Computed values

According to DFT-PBEsol, Pb4SnSSe4 (space group R3m) (remark: doubtful: the gap is so narrow that the bands may be crossed or inverted) has a theoretical smallest direct gap of 0.051 eV.
At the HSE06+D3(BJ) level, HfSSe (space group P3m1) (ε_biax = -4.5% in the (0001) plane) shows a theoretical smallest direct gap of 1.897 eV.
At the DFT-HSE06 level, GaAl2PAs2 (space group P3m1) (+2.4% biaxial strain in the (0001) plane) shows a theoretical smallest direct gap of 1.888 eV, an energy relative to the unstrained cell of 13.70 meV/atom and a mean in-plane stress, positive in tension of 4.040 GPa.
At the DD-RSH-CAM level, ZrTi2O6 (space group Cm) (at 5 GPa) shows a theoretical smallest direct gap of 5.979 eV.
At the DSH level, zinc-blende BeS ((110) in-plane biaxial strain of +2%, no out-of-plane cell relaxation) shows a theoretical smallest direct gap of 7.006 eV.
At the DFT-PBEsol level, NaZn2GaO4 (sodium zinc gallium oxide) (space group I-42m) (ε_biax = +2% in the (110) plane) shows a theoretical smallest direct gap of 1.512 eV.
According to DFT-r2SCAN, Cd2TiSe2S2 (space group Fmm2) (on the lattice of Cd2SnSe2S2) has a theoretical smallest direct gap of 1.864 eV.
At the DD-RSH-CAM level, Al3P2As (space group I-4m2) (ε_biax = +2% in the (001) plane) shows a theoretical smallest direct gap of 2.639 eV.
At the DFT-HSE06 level, ZrTiHf2O8 (zirconium titanium hafnium oxide) (space group Immm) (cell parameters taken from ZrTiGe2O8) shows a theoretical smallest direct gap of 4.821 eV.
At the DFT-HSE06 level, tetragonal KHF2 shows a theoretical smallest direct gap of 9.412 eV.
According to DFT-HSE06, ZnYGaSe2STe (space group P1) (on the lattice of ZnInGaSe2STe) has a theoretical smallest direct gap of 2.865 eV.
According to DFT-r2SCAN, Ag3CuCl4 (space group I-42m) (+3.6% biaxial strain in the (100) plane) has a theoretical smallest direct gap of 0.710 eV.
At the DD-RSH-CAM level, CuGaC4N4 (space group P-43m) (uniaxially strained by +1.5% along [111]) shows a theoretical smallest direct gap of 7.458 eV.
At the DFT-HSE06 level, Mg3Zn4O7 (space group R3m) (+2% biaxial strain in the (0001) plane) shows a theoretical smallest direct gap of 2.948 eV.
According to DD-RSH-CAM, BeLiVO4 (beryllium lithium vanadium oxide) (space group I-4) ((100) in-plane biaxial strain of +2.25%, no out-of-plane cell relaxation) has a theoretical smallest direct gap of 7.532 eV.
At the DSH level, InGa3Te3Se (space group P3m1) shows a theoretical smallest direct gap of 1.562 eV.
According to TASK, Rb2MgSiO4 (space group I-42m) has a theoretical smallest direct gap of 6.362 eV.
At the DFT-HSE06 level, RbScMgBr6 (rubidium scandium magnesium bromide) (space group P312) shows a theoretical smallest direct gap of 4.754 eV.
At the DD-RSH-CAM level, Pb2Cd2SSe3 (space group Pm) (+2.4% [001]/[010] shear strain) shows a theoretical smallest direct gap of 1.069 eV.
Experimentally, unstrained V2O5 (Pmmn) has a smallest direct gap of 2.3 eV (powder, diffuse reflectance). At the HSE06+D3(BJ) level, V2O5 (vanadium oxide) (space group P-1) (uniaxially strained by +2% along [100]) (remark: doubtful: the step to a band edge, which was taken from another method's bands, may not hold here) shows a theoretical smallest direct gap of 3.684 eV.
According to DD-r2SCANH, Pb3CdS2Se2 (space group R3m) (+2.4% shear strain between [11-20] and [1-100]) has a theoretical smallest direct gap of 1.135 eV.
According to r2SCAN+D3(BJ), BiSbOS2 (space group P4/nmm) (ε_biax = +3% in the (001) plane) has a theoretical smallest direct gap of 0.468 eV.
At the mBEEF level, Pb2ZnS3 (lead zinc sulfide) (space group Immm) (cell parameters taken from Pb2CdS3) shows a theoretical smallest direct gap of 1.578 eV.
At the B3LYP+SOC level, Ba3Al2MoO9 (barium aluminum molybdenum oxide) (space group P-3m1) shows a theoretical smallest direct gap of 3.671 eV.